Computed values

Calculations on ordered MgSe<sub>0.5</sub>Te<sub>0.5</sub> (P3m1, No. 156) with BLYP+D3(BJ) yield a calculated smallest direct gap of 2.112 eV.

With DFT (r2SCAN), we obtain for Ge2SiC (Pmm2) (+3% biaxial strain in the (001) plane) (remark: doubtful: the k-mesh, or the interpolation on it, may be too coarse) a volume of 16 Å³ per atom.

With MS0, we obtain for RbK2LaBr6 (R3) a volume of 42 Å³ per atom.

Calculations on ordered Sr<sub>0.8</sub>Ca<sub>0.2</sub>Te (I4/mmm, No. 139) with DFT (LDA) yield a calculated band gap of 1.6 eV.

With HISS+SOC, we obtain for Ba<sub>3</sub>MoO<sub>6</sub> (C2/m, No. 12) a calculated band gap of 4.0 eV.

Calculations on LaYCo (Immm, No. 71) (+0.8% axial strain in the [100] direction) with PET-OMat-S (machine-learned potential) (remark: without LO-TO splitting) yield a highest zone-center phonon frequency of 175 cm⁻¹.

Calculations on α-FeSi<sub>2</sub> (-2% axial strain in the [001] direction) with LAK yield a density of states within about 0.2 eV of the Fermi level of 0.368 states/eV per atom, a mean Fermi velocity of 2.628 10⁵ m/s, an energy relative to the unstrained cell of 7.276 meV/atom and a uniaxial stress, positive in tension of -9.496 GPa.

With PET-OMat-S (machine-learned potential), we obtain for D03 Ta<sub>3</sub>W (remark: without LO-TO splitting) a highest zone-center phonon frequency of 174 cm⁻¹.

Calculations on TiZnBi (I4/mmm) with DFT-PBEsol yield a lowest optical phonon at the zone centre (negative if imaginary) of 66.44 cm⁻¹.

Calculations on NbW3 (P4/mmm) with PET-OMAD-S (machine-learned potential) yield a volume of 16 Å³ per atom.

Calculations on TlGaCl<sub>6</sub> (R-3, No. 148) with rev-vdW-DF2 yield a calculated band gap of 1.2 eV.

With DFT-PBEsol, we obtain for InGa<sub>3</sub>AlSb<sub>5</sub> (R3m, No. 160) (ε<sub>biax</sub> = -2% in the (0001) plane) (remark: without LO-TO splitting) a highest zone-center phonon frequency of 322 cm⁻¹.

Calculations on MgTiCu<sub>2</sub> (Fm-3m, No. 225) with PET-OMAD-S (machine-learned potential) yield a longitudinal speed of sound in a polycrystal of 5.524 km/s, a transverse speed of sound in a polycrystal of 3.013 km/s and an elastic Debye temperature of 413.7 K.

With DFT-PBEsol, we obtain for W<sub>2</sub>Ta (Cmmm, No. 65) a density of states within about 0.2 eV of the Fermi level of 0.424 states/eV per atom.

Calculations on Li<sub>4</sub>TiSnN<sub>4</sub> (C2/m, No. 12) with r2SCAN+D3(BJ)-ATM yield a hole mass (harmonic mean over directions) of 0.590 m_e and a highest zone-centre vibration of the computed cell of 655.1 cm⁻¹.

With DFT-PBEsol, we obtain for LiYTe<sub>2</sub> (R-3m, No. 166) a static dielectric constant of 20.

With DFT-PBEsol, we obtain for A15 Nb<sub>3</sub>Au a volume of 17 Å³ per atom. When Nb3Au (Pm-3n) is measured, the volume is 17.56 Å³/atom (diffraction).

With hybrid DFT (HSE06), we obtain for AcSCl (F-43m, No. 216) (ε<sub>biax</sub> = +0.5% in the (111) plane) a volume of 29 Å³ per atom.

Calculations on RbScHgBr<sub>6</sub> (P312, No. 149) with DFT (r2SCAN) (remark: without LO-TO splitting) yield a highest zone-center phonon frequency of 242 cm⁻¹.

Calculations on Ca<sub>2</sub>LaBiO<sub>6</sub> (C2/m, No. 12) with MACE-MPA-0 (machine-learned potential) yield a volume of 16 Å³ per atom.

Calculations on AuInGe<sub>2</sub>O<sub>6</sub> (R3, No. 146) with DFT (LDA) yield a calculated band gap of 0.0 eV.

Calculations on TiIrAl<sub>2</sub> (Cmmm, No. 65) with DFT (r2SCAN) yield a lattice constant a of 4.119 Å, a lattice constant b of 4.116 Å, a lattice constant c of 7.011 Å, a density of 8.215 g/cm³, a mean distance to the nearest neighbour of 2.641 Å and a mean distance from Ir to its 8 nearest neighbours of 2.576 Å.

Calculations on Li<sub>2</sub>ZrGeN<sub>2</sub>O<sub>2</sub> (Pmm2, No. 25) with DFT (r2SCAN) (remark: doubtful: the cell and its end members may not have kept one structure) yield an energy of mixing from LiGeNO and LiZrNO in the Pmmn structure of 120.4 meV/atom.

Calculations on RuPt (P4/mmm, No. 123) (constrained to the FePt lattice) with DFT-PBEsol (remark: without LO-TO splitting) yield a highest zone-center phonon frequency of 248 cm⁻¹.

With PET-OMat-S (machine-learned potential), we obtain for Hf3Zr (P-6m2) a formation energy of 0.0 eV per atom.

With MACE-MPA-0 (machine-learned potential), we obtain for Hf<sub>3</sub>TaN (Pm-3m, No. 221) a volume of 17 Å³ per atom.

With DFT-PBEsol, we obtain for AgBTe<sub>2</sub> (I-42d, No. 122) a hole mass (harmonic mean over directions) of 0.208 m_e, a shear modulus (Hill average) of 25.05 GPa, a Young's modulus (Hill average) of 66.97 GPa, an elastic constant C11 of 101.2 GPa, an elastic constant C12 of 54.11 GPa and an elastic constant C13 of 57.27 GPa.

With PET-OMat-S (machine-learned potential), we obtain for MgBe<sub>2</sub>ZnSeS<sub>3</sub> (Cm, No. 8) a shear modulus (Hill average) of 36.09 GPa, a Young's modulus (Hill average) of 92.51 GPa, a highest zone-centre vibration of the computed cell of 534.7 cm⁻¹, an energy of mixing from MgBe2ZnSe4 and MgBe2ZnS4 in the P-42m structure of 8.403 meV/atom, a Poisson's ratio (Hill average) of 0.282 and a longitudinal speed of sound in a polycrystal of 6.133 km/s.

Calculations on Y2CF2 (P-3m1) with DFT (r2SCAN) (remark: without LO-TO splitting) yield a highest zone-center phonon frequency of 550 cm⁻¹.

Calculations on PbHg<sub>4</sub>Te<sub>3</sub>Se<sub>2</sub> (C2/m, No. 12) with DFT-PBEsol yield a volume of 26 Å³ per atom.

With PBEsol+SOC, we obtain for FrAgHgS<sub>2</sub> (I-4m2, No. 119) (remark: doubtful: it includes the strain energy of another functional's geometry) a formation energy of -0.5 eV per atom.

With hybrid DFT (HSE06), we obtain for Hf<sub>3</sub>TaP (Pm-3m, No. 221) a volume of 22 Å³ per atom.